crystal & space group & system & method & remark & result & expt. \\
\hline
hexagonal LuMn6Ga2Sn4 & P6/mmm & - & r²SCAN & - & mean atomic volume 17.9 Å³/atom & - \\
orthorhombic Cs2RbHgF5 & Cmmm & - & r²SCAN & - & mean atomic volume 23.3 Å³/atom & - \\
K4BeSb2 & R-3m & - & HSE & - & calculated band gap 1.69 eV & - \\
WGe2 & I4/mmm & compare: elements & GGA-PBE & - & volume per atom (PBE) 15.44 Å³/atom; ΔEf (PBE) 0.075 eV atom⁻¹ & - \\
BaSr4S5 & P4/mmm & - & r²SCANh & - & calculated band gap 3.34 eV & - \\
monoclinic NaV3O8 & P21/m & - & r²SCAN+U & - & magnetization M 0.00 μB per atom & - \\
Be2FeN2 & P-3m1 & - & r²SCAN & - & maximum on-site magnetic moment 3.42 Bohr magnetons; saturation magnetic polarisation Js 0.00 T; Fermi-level spin polarization magnitude 0.0 %; FM stabilisation energy against the most favourable competing order -34 meV per magnetic atom & - \\
orthorhombic TlCuTiS3 & Pnma & - & r²SCAN & - & mean atomic volume 21.3 Å³/atom & - \\
rhombohedral Zr3N3SeCl & R-3m & - & r²SCAN+rVV10 & - & mean atomic volume 16.0 Å³/atom & - \\
tetragonal Tl2AlF5 & P4/mmm & - & HSE & - & calculated band gap 4.83 eV & - \\
tetragonal CaMn2N2 & I4/mmm & - & r²SCAN & - & formation energy from the elements -0.60 eV atom⁻¹ & - \\
tetragonal TiTaAl6 & P4/mmm & - & GGA-PBE & - & G 98 GPa; Young's modulus E 230 GPa & - \\
tetragonal Na2PdH4 & I4/mmm & - & r²SCAN & - & crystal density 2.89 g cm⁻³; energy relative to the most stable decomposition products -20 meV atom⁻¹ & - \\
scheelite-type TbCrO4 & - & - & r²SCAN+U & - & mean atomic volume 11.8 Å³/atom & TbCrO4 (I41/amd): volume = 13.48 Å³/atom (diffraction) \\
rhombohedral BaSnB2Se6 & R-3 & - & r²SCAN+rVV10 & - & mean atomic volume 27.7 Å³/atom & - \\
orthorhombic RbCuThSe3 & Cmcm & - & r²SCAN & - & mean atomic volume 29.3 Å³/atom & - \\
rhombohedral SrNbN2 & R-3m & non-spin-polarized & GGA-PBE & - & mean atomic volume 13.4 Å³/atom & - \\
epsilon-Fe5Al8 & - & - & r²SCAN & - & magnetization M 0.00 μB per atom & - \\
Cu4Mn7O16 & P2/m & - & r²SCAN & - & magnetization M 0.78 μB per atom & - \\
NdFeNi3B & P6/mmm & - & r²SCAN & 4f moments left out & maximum on-site magnetic moment 3.04 Bohr magnetons; saturation magnetic polarisation Js 0.00 T; Fermi-level spin polarization magnitude 0.0 %; FM stabilisation energy against the most favourable competing order -72 meV per magnetic atom & - \\
Nb9Se & C2/m & - & r²SCAN+rVV10 & - & crystal density 8.53 g cm⁻³; energy relative to the most stable decomposition products 39 meV atom⁻¹; atomisation energy per atom 6.52 eV atom⁻¹; electronic DOS g(EF) 0.84 per eV per atom & - \\
UO3 & I4/mcm & - & r²SCAN & - & crystal density 6.50 g cm⁻³; atomisation energy per atom 6.74 eV atom⁻¹ & UO3 (phase not stated): density = 7.29 g/cm³ (288 to 298 K) \\
cubic SnO2 & Pa-3 & - & r²SCAN+rVV10 & - & crystal density 7.60 g cm⁻³; energy relative to the most stable decomposition products 84 meV atom⁻¹; atomisation energy per atom 4.92 eV atom⁻¹ & SnO2 (P42/mnm): cohesive energy = 1381.1 kJ/mol (atomisation enthalpy at 298 K); SnO2 (rutile, P42/mnm): density = 6.85 g/cm³ \\
NdScO3 & Cmcm & - & r²SCAN & 4f moments left out & magnetization M 0.00 μB per atom & - \\